| crystal | method | calculated energy gap [eV] | observed |
|---|---|---|---|
| delafossite CuNbN$_2$ | HSE06 | 1.2 | optical gap = 1.3 eV (optical absorption onset) |